Calculated properties

Crystal  Symmetry  System  Method  Remark  Result  expt.
triclinic NbBiO4  -  point defect Pt(Nb) (site 1 of 2), 1-in-4 replacement  HSE06  -  calculated widest gap near the Fermi level 2.421 eV; calculated gap between filled and empty levels 0.000 eV  NbBiO4 (P-1): optical gap 3.36 eV (at an unstated temperature, by diffuse reflectance, on a polycrystal)
In3Ga5P7As  Pmm2  -  HSE06  -  calculated widest gap near the Fermi level 1.706 eV; calculated gap between filled and empty levels 1.706 eV  -
TlYP2Se6  P21  neutral point defect P(Se) (site 6 of 6), supercell size: 40 atoms  PBEsol  -  calculated widest gap near the Fermi level 1.270 eV; calculated gap between filled and empty levels 0.000 eV  -
chalcopyrite InAgTe2  -  point defect Co(Ag), 1-in-8 replacement  HSE06  doubtful: the moment doesn't fit the electron count, so bands are partly filled on this k-mesh  calculated widest gap near the Fermi level 0.541 eV; calculated gap between filled and empty levels 0.000 eV; net spin moment of the cell 2.25 μB; largest spin moment on one atom 2.082 μB  undoped InAgTe2 (I-42d): band gap 0.96 eV